compound	symmetry	system	functional	remark	result	measured
anti-CdI2-type Ti₂O (11-20)	-	t_film = 7.4 Å	GGA-PBE	-	WF 3.18 eV	-
ordered InAs₀.₇₅Sb₀.₂₅	P-43m, cubic	-	r²SCAN	-	calculated band gap 0.00 eV	-
AlBN₂	-	(11-20) film, parent-cubic {110} orientation, thickness of about 9 Å, with replacement of the outermost nitrogen by arsenic	HSE06@PBE	-	electron affinity χ 3.37 eV	-
ZnCd₃S₂Te₂	Cmm2, orthorhombic	-	PET-MAD-S 1.6 (machine-learned potential)	-	cell volume per atom 28.4 A^3/atom	-
BiSnSbS₄	-	neutral S-site vacancy (VS) (next to 3 Bi) in a sheet, periodic cell with 28 atoms	LDA	doubtful	electron affinity χ 5.26 eV	-
NiMgH₂	P4/mmm, tetragonal	Cd dopant on a Mg site (CdMg), ε_biaxial = +1%, strain plane (001) in the ordered-cell basis, doping level 1/8	GGA-PBEsol	-	density of states within about 0.4 eV of the Fermi energy 0.177 states/eV per atom	-
SnMn₃ (0001)	P6₃/mmc, hexagonal	t_film = 4.3 Å	MACE-MPA-0 (machine-learned potential)	-	surface formation energy 1.15 J m-2	-
Ti₂OS₂	P-6m2, hexagonal	-	GGA-PBEsol	-	calculated band gap 0.00 eV	-
A-type La₂O₃	-	with +2% equibiaxial strain applied parallel to (0001)	HSE	-	calculated largest E_g near the Fermi energy 5.087 eV; calculated E_LUMO − E_HOMO 5.087 eV	unstrained La2O3 (P-3m1): band gap 5.4 eV (single crystal, optical absorption edge)
NiCoFe₂	Pmmm, orthorhombic	-	EAM (force field)	-	G_Hill 46.20 GPa; Young's modulus E in the Hill approximation 124.9 GPa; Poisson's ratio (Hill) 0.352; aggregate compressional wave velocity V_P 4.911 km s⁻¹; polycrystalline transverse sound velocity 2.349 km s⁻¹; Debye characteristic temperature from elastic data 349.8 K	-
wurtzite GaAs (11-20)	-	t_film = 6.0 Å	WC	-	ionization potential 5.30 eV	GaAs (F-43m): ionisation energy 5.56 eV
ordered Mg₀.₆Zn₀.₄O (100)	C2/m, monoclinic	t_film = 17.3 Å	GGA-PBEsol	-	electron affinity χ 3.94 eV	-
SnGeSb2Te5	Cm	neutral Te vacancy (site 4 of 5), 36-atom cell	GGA-PBE	doubtful	total magnetization of the cell 0.493 μ_B; maximum spin magnetic moment on a single atom 0.076 μ_B	-
CoIr	-	(001) film, parent-cubic {311} orientation, thickness of about 9 Å, with replacement of the outermost iridium by ruthenium	GGA-PBEsol	doubtful	net spin moment 0.70 Bohr magnetons per atom	-
Pd5AlI2	I4/mmm	sheet, 2 layers	GGA-PBE	-	density of states within about 0.2 eV of the Fermi energy 0.433 states/eV per atom	-
SnTiS₄	P3m1, trigonal	vanadium dopant on a Ti site, 1-in-4 replacement	PBE+D3(BJ)	-	total magnetization of the cell 1.002 μ_B; maximum spin magnetic moment on a single atom 0.984 μ_B	-
wurtzite GaP	P6₃mc, hexagonal	-	PBE+D3(BJ)	-	calculated band gap 1.39 eV	GaP (P63mc): band gap 2.19 eV (nanostructure, film, 10 K, photoluminescence excitation)
Sr₂PH	P3m1, trigonal	-	HSE	-	calculated E_g^dir 2.236 eV	-
ordered In₀.₅Ga₀.₅N	P3m1, trigonal	P dopant on a N site (PN) (site 3 of 6), 1-in-18 replacement	PET-OMat-S (machine-learned potential)	-	substitution energy E_sub 0.72 eV	-
ordered Ga₀.₅Al₀.₅P (100)	P-4m2, tetragonal	t_film = 5.8 Å	LDA	-	electron affinity χ 5.37 eV	-
ordered Bi₂S₁.₅Te₁.₅	-	As dopant on a S site (AsS) (3-fold site) in a sheet, 1-in-6 replacement	r²SCAN	doubtful	total magnetization of the cell 1 μ_B	-
TaCuS₃	Pnma, orthorhombic	-	AM05	doubtful: it includes the strain energy of another functional's geometry	formation energy from the elements -0.74 eV/atom	-
Sb₄SSeTe₄	Cm, monoclinic	-	PET-MAD-S 1.6+D3(BJ) (machine-learned potential)	-	formation energy from the elements -0.18 eV/atom	-
AlMn₂B₂ MAB phase	-	-	WC	-	density of states within about 0.4 eV of the Fermi energy 0.627 states/eV per atom; spin polarisation near the Fermi level 15.22 %; maximum spin magnetic moment on a single atom 0.331 μ_B	ordered moment 0.71 μB (for Mn, 1.6 K, neutron powder diffraction)
NiCoI₄	C2/m, monoclinic	sheet, 1-layer	rev-vdW-DF2	-	formation energy from the elements -0.30 eV/atom	-
IrSbS (100)	Pmn2₁, orthorhombic	t_film = 7.7 Å	revPBE	-	WF 4.64 eV	-
AlInPAs	P3m1, trigonal	neutral In-site vacancy (VIn), periodic cell with 36 atoms	GGA-PBE	-	mean outward displacement of first-shell atoms from the defect site -0.374 Å; maximum host-atom displacement Δr_max 0.505 Å	-
bcc Fe (001)	-	t_film = 9.9 Å	GGA-PBE	-	surface formation energy 2.56 J m-2	Fe (δ, Im-3m): mean surface energy 2.08 J/m² (solid at melting point)
PdPtSi	I-4m2, tetragonal	neutral Pt-on-Si antisite (PtSi), 24-atom supercell at +3% equibiaxial strain parallel to (001), pure elements as reservoirs	GGA-PBEsol	-	E_form 3.16 eV	-
NiPtCo₂	Pmmm, orthorhombic	Zn dopant on a Pt site (ZnPt), 12.5% Zn doping	GGA-PBEsol	-	a-axis lattice constant 2.560 Å; lattice constant b 3.592 Å; c-axis lattice parameter 5.079 Å; average distance from the dopant site to its 12 nearest neighbors 2.574 Å; volume change per atom -0.626 %	-
Ta2O5	Cmmm	(010) surface, 13.0 Å film	GGA-PBEsol	-	electron affinity χ 4.72 eV	Ta2O5 (phase not stated): electron affinity 3.3 eV
Al₂In₆P₆SbAs	Cm, monoclinic	-	GGA-PBEsol	-	formation energy from the elements -0.26 eV/atom	-